Computed values

tetragonal rutile SnO2, (100) slab, film thickness 11.9 Å; rSCAN; electron affinity χ: 6.59 eV [experimental value: SnO2 (P42/mnm): electron affinity = 4.3 eV]
intermetallic MgAl in P2/m; r²SCAN; density of electronic states g(E) within roughly 0.4 eV on either side of the Fermi level: 0.405 states/eV per atom
Ta4As3P in C2, Ge atom occupying a P lattice site, 25% Ge substitution; r²SCAN; lattice parameter a: 4.844 Å; b-axis length: 11.64 Å; length of lattice vector c: 4.841 Å; avg. dopant–NN distance (6 neighbors): 2.631 Å; relative variation of the volume per atom: 0.683 %
In5AlAs2P4 in Pmm2; r²SCAN; electron band mass: 0.08 mₑ
W2Mo2S5Se3 in P3m1, neutral W on the Mo site (site 1 of 2), supercell size: 36 atoms, reference: pure elements; PET-OMat-S+D3(BJ) (machine-learned potential); energy of formation: 0.19 eV
Ga5Al2As7 (gallium aluminum arsenide) in Cm, neutral As vacancy (site 2 of 7), 42-atom host supercell; GGA-PBEsol; average nearest-neighbor outward relaxation at the defect site: -0.322 Å; largest host-atom relaxation distance: 0.424 Å
Ga4Se3S in P3m1, Br atom occupying a Se lattice site (site 1 of 3), 1/12 substitution; PBE+D3(BJ); lattice parameter a: 3.745 Å; length of lattice vector c: 15.82 Å; avg. dopant–NN distance (3 neighbors): 2.700 Å; relative variation of the volume per atom: 0.454 %
hcp Ag, (11-20) slab, film thickness 8.6 Å; PET-OMat-S (machine-learned potential); surface energy: 0.83 J/m2 [experimental value: Ag (Fm-3m): mean surface energy = 1.12 J/m² (solid at melting point)]
chalcopyrite BeSiAs2 in I-42d, Se atom occupying an As lattice site, 1/16 substitution; WC; computed largest gap near EF: 0.739 eV; computed HOMO-LUMO energy gap ΔEHL: 0.000 eV
rhombohedral SbI3 in R-3; MACE-MPA-0+D3(BJ) (machine-learned potential); V/N: 39.7 Å³ per atom [experimental value: volume = 42.20 Å³/atom (diffraction)]
Mg3ZnO4 (magnesium zinc oxide) in P4/mmm, Cu atom occupying a Zn lattice site, 1/4 substitution; GGA-PBE; lattice parameter a: 3.024 Å; length of lattice vector c: 8.517 Å; avg. dopant–NN distance (6 neighbors): 2.146 Å; relative variation of the volume per atom: -0.103 %
intermetallic LiHg3 in P6_3/mmc, Mg atom occupying a Li lattice site, 25% Mg-doped, under +1.2% (0001) epitaxial strain; DFT-LDA (remark: doubtful); density of electronic states g(E) within roughly 0.4 eV on either side of the Fermi level: 0.247 states/eV per atom